{"formula": "Ge2BiSb3Se8", "sg": "Cm", "xc": "DFT-LDA", "remark": "doubtful: it includes the strain energy of another functional's geometry", "formation energy from the elements [eV atom⁻¹]": -0.06}
{"formula": "YSc2AlN4", "sg": "P4mm", "xc": "GGA-PBE", "formation energy from the elements [eV atom⁻¹]": -1.50}
{"formula": "SnGe", "sg": "P63/mmc", "xc": "vdW-DF-cx", "density of states within about 0.2 eV of the Fermi energy [states/eV per atom]": 0.490}
{"formula": "LiGaF4", "sg": "P-43m", "xc": "GGA-PBEsol", "electron effective mass m* [m₀]": 0.72}
{"formula": "Ga3In2N5", "sg": "R-3m", "xc": "MACE-MPA-0 (machine-learned potential)", "volume [Å^3/atom]": 11.0}
{"formula": "ZrTi2PdSi4", "sg": "Pmmm", "xc": "r²SCAN", "density of states within about 0.2 eV of the Fermi energy [states/eV per atom]": 0.568}
{"formula": "Ta2W3N5", "sg": "P-6m2", "case": "+1.6% biaxial strain in the (0001) plane", "xc": "TPSS", "density of states within about 0.2 eV of the Fermi energy [states/eV per atom]": 0.379}
{"formula": "Fe2Al5Ge5", "sg": "Cmcm", "xc": "GGA-PBE", "formation energy from the elements [eV atom⁻¹]": -0.02}
{"formula": "Mn2CoBGe", "sg": "I4/mcm", "xc": "GGA-PBE", "volume [Å^3/atom]": 11.2}
{"formula": "Mg2SnSiO6", "sg": "R3", "case": "+1.2% uniaxial strain along [0001]", "xc": "HSEsol", "calculated VBM–CBM gap [eV]": 5.00}
{"formula": "Pb2ZrTiO6", "sg": "P4/mmm", "case": "at 7.5 GPa", "xc": "DFT-LDA", "hole effective mass (harmonic mean over directions) [m₀]": 0.397}
{"formula": "MnFe2CoGe2", "sg": "P3m1", "xc": "MACE-MPA-0 (machine-learned potential)", "shear modulus (VRH average) [GPa]": 72.50, "VRH-averaged elastic modulus E [GPa]": 187.5, "c11 [GPa]": 283.3, "c12 [GPa]": 114.5, "c13 [GPa]": 72.37, "c33 [GPa]": 277.4}
{"formula": "TaV2N3", "sg": "Cm", "xc": "MACE-MPA-0 (machine-learned potential)", "shear modulus (VRH average) [GPa]": 115.4, "VRH-averaged elastic modulus E [GPa]": 305.7, "ν (Hill average)": 0.325, "aggregate compressional wave velocity V_P [km s⁻¹]": 6.870, "shear sound speed (polycrystalline) [km s⁻¹]": 3.499, "Debye temperature Θ_D from the average sound velocity [K]": 550.4}
{"formula": "In2PBr", "sg": "P-6m2", "xc": "rev-vdW-DF2", "volume [Å^3/atom]": 35.4}
{"formula": "TiC", "sg": "F-43m", "case": "on the lattice of SnC", "measured": "unstrained TiC (cubic, Fm-3m): bulk modulus = 242 GPa (polycrystal, 293 K)", "xc": "PET-OMat-S (machine-learned potential)", "bulk modulus K [GPa]": 67}
{"formula": "Bi2O3", "sg": "Fd-3m", "case": "+1% biaxial strain in the (111) plane", "measured": "unstrained Bi2O3 (β, tetragonal, P-421c): band gap = 2.58 eV", "xc": "HSE06@PBE", "calculated smallest direct gap [eV]": 4.057}
{"formula": "monoclinic AgO", "case": "+0.8% biaxial strain in the (001) plane", "measured": "unstrained AgO (P21/c): volume = 13.33 Å³/atom (diffraction)", "xc": "WC", "remark": "doubtful", "volume [Å^3/atom]": 13.0}
{"formula": "Au2Pd2SnSb", "sg": "Pmm2", "xc": "GGA-PBEsol", "volume [Å^3/atom]": 20.9}
{"formula": "CdHgSe2", "sg": "R3m", "xc": "PBE+D3(BJ)", "formation energy from the elements [eV atom⁻¹]": -0.35}
{"formula": "TiV2NbO8", "sg": "Cmm2", "case": "-3% uniaxial strain along [001]", "xc": "GGA-PBEsol", "distance from Ti to its farthest first-shell neighbor [angstrom]": 1.978, "mean transverse strain ε_trans [%]": 0.917}
{"formula": "InS", "case": "sheet, +6% biaxial strain in its plane", "xc": "HSE06@PBE", "calculated VBM–CBM gap [eV]": 1.63}
{"formula": "Sc2InN3", "sg": "I4/mmm", "xc": "PET-MAD-S 1.6 (machine-learned potential)", "lowest ω_opt(Γ) (< 0 if imaginary) [cm^-1]": 145.6}
{"formula": "ZrSSe", "case": "sheet, +2% biaxial strain in its plane", "xc": "GGA-PBE", "hole effective mass (harmonic mean over directions) [m₀]": 0.209, "strain energy per atom [meV per atom]": 8.435, "average in-plane stress (tensile positive) [N/m]": 1.601}
{"formula": "Nd2ZnTiO6", "sg": "P4/mmm", "case": "at 5 GPa", "xc": "GGA-PBEsol", "remark": "doubtful", "density of states within about 0.2 eV of the Fermi energy [states/eV per atom]": 1.555}